First-principles data

r2SCANh gives L12 Pt3Pb a calculated band gap of 0.00 eV.

HSE06 predicts that TlFeSe2 in C2/m has a calculated band gap of 1.81 eV. Measurements on it find a band gap of 0.68 eV (electrical conductivity vs temperature).

DD-r2SCANH with spin-orbit coupling predicts that antimony sulfide bromide (SbSBr) in Pnma has a calculated band gap of 2.59 eV. As measured, it has a band gap of 2.2 eV.

HSE06+D3 gives orthorhombic plumbous bromide a calculated band gap of 4.08 eV. Experiment gives PbBr2 (Pnma) a band gap of 4.1 eV (8 K, two-photon excitation spectroscopy).